Calculated properties

BaSnZr2O6 (space group Pmm2), Au substituting for Sn, 1 in 4
functional: r²SCAN
lattice parameter along the a axis: 4.184 angstrom
unit-cell edge length b: 8.497 angstrom
lattice constant c: 4.187 angstrom
mean dopant-site bond length (CN = 4): 2.345 angstrom
relative change in volume per atom: 0.849 %

SiGe (space group I-4m2)
functional: PBEsol
lattice parameter along the a axis: 3.920 angstrom
lattice constant c: 16.64 angstrom

rhombohedral K4ZnP2 (space group R-3m)
functional: PBE
lattice parameter along the a axis: 5.657 angstrom
lattice constant c: 26.27 angstrom
ρ: 1.942 g/cc
mean NN distance: 2.846 angstrom
shortest interatomic distance: 2.224 angstrom
experiment: a = 5.664 Å (single crystal, single-crystal X-ray diffraction)

Ti (space group Im-3m)
functional: PBEsol
lattice parameter along the a axis: 3.204 angstrom
ρ: 4.834 g/cc
mean NN distance: 2.775 angstrom
avg. distance from Ti to its 8 NNs: 2.775 angstrom
experiment: a = 3.32 Å (β, bcc, above 880 C), density = 4.35 g/cm³ (β, high-temperature phase, first solid formed on freezing)